## BaAl(BO3)F2 [P63/m]
HSE06 results
theoretical least direct gap: 8.52 eV
theoretical band gap with spin-orbit coupling: 8.29 eV
measured: BaAl(BO3)F2 (P-62c): optical gap = 7.52 eV (UV absorption edge)

## Li2CaUSe4 [P2/m]
HSE06 results
theoretical least direct gap: 2.51 eV

## GdAuS2 [R-3m]
HSE06 results
theoretical least direct gap: 2.91 eV
theoretical band gap with spin-orbit coupling: 2.58 eV

## Cl8Ga3K [C2/m, no. 12]
HSE06 results
theoretical least direct gap: 5.14 eV
theoretical band gap with spin-orbit coupling: 5.06 eV

## Ag2Cl6CuZn [P1, no. 1]
HSE06 results
theoretical least direct gap: 1.69 eV

## orthorhombic LaInO3 [Pnma]
HSE06 results
theoretical least direct gap: 4.31 eV
theoretical band gap with spin-orbit coupling: 4.31 eV

## HgCl2 [Pnma]
HSE06 results
theoretical least direct gap: 4.13 eV
theoretical band gap with spin-orbit coupling: 4.12 eV
theoretical least direct gap with spin-orbit coupling: 4.12 eV
measured: optical gap = 4.45 eV (300 K, optical absorption edge), band gap = 4.4 eV

## LiO4PdTl [Imma, no. 74]
r2SCAN results
theoretical least direct gap: 1.85 eV
theoretical band gap with spin-orbit coupling: 1.28 eV

## AuCeRbTe3 [Cmcm, no. 63]
HSE06 results
theoretical least direct gap: 1.19 eV
theoretical band gap with spin-orbit coupling: 0.80 eV
theoretical least direct gap with spin-orbit coupling: 1.05 eV

## AgCu2NbSe4 [P-42m, no. 111]
HSE06 results
theoretical least direct gap: 2.68 eV
theoretical band gap with spin-orbit coupling: 1.99 eV

## CsO5PTe [P-1, no. 2]
HSE06 results
theoretical least direct gap: 5.48 eV
theoretical band gap with spin-orbit coupling: 5.30 eV
theoretical least direct gap with spin-orbit coupling: 5.43 eV

## O12Se3Yb2 [P21/c, no. 14]
HSE06 results
theoretical least direct gap: 4.96 eV

## In2SiTe [I-42d, no. 122]
GW (G₀W₀@r²SCAN) results
theoretical least direct gap: 1.16 eV
quasiparticle weight at valence top: 0.76
quasiparticle weight at conduction bottom: 0.77
theoretical band gap with spin-orbit coupling: 1.03 eV
theoretical least direct gap with spin-orbit coupling: 1.03 eV

## N2OSrTa [C2/m, no. 12]
r2SCAN results
theoretical least direct gap: 2.47 eV
theoretical band gap with spin-orbit coupling: 2.31 eV

## Gd5O12Y3 [I212121, no. 24]
HSE06 results
theoretical least direct gap: 5.33 eV

## strontium orthogermanate [P21/c, no. 14]
GW (G₀W₀@r²SCAN) results
theoretical least direct gap: 6.50 eV
quasiparticle weight at valence top: 0.78
quasiparticle weight at conduction bottom: 0.85
theoretical band gap with spin-orbit coupling: 6.50 eV
theoretical least direct gap with spin-orbit coupling: 6.50 eV

## Sr3Ag2Fe2O5S2 [I4/mmm]
r2SCAN results
theoretical least direct gap: 1.83 eV

## BaF6KSc [P-31c, no. 163]
HSE06 results
theoretical least direct gap: 8.81 eV
theoretical band gap with spin-orbit coupling: 8.81 eV

## GaSbO4 [Cmmm]
HSE06 results
theoretical least direct gap: 3.05 eV
theoretical band gap with spin-orbit coupling: 3.06 eV
theoretical least direct gap with spin-orbit coupling: 3.06 eV

## Ge3SiTe4 [Pmn21, no. 31]
HSE06 results
theoretical least direct gap: 0.48 eV
theoretical band gap with spin-orbit coupling: 0.36 eV
theoretical least direct gap with spin-orbit coupling: 0.44 eV

## Cs7Fe2O8 [P21/c, no. 14]
HSE06 results
theoretical least direct gap: 1.56 eV

## Rb3AcPu2S6 [C2/m]
HSE06 results
theoretical least direct gap: 2.56 eV

## ZnMnF4 [P21/c]
HSE06 results
theoretical least direct gap: 4.48 eV

## C8H11N9O5 [P21/m, no. 11]
HSE06 results
theoretical least direct gap: 3.01 eV
theoretical band gap with spin-orbit coupling: 2.98 eV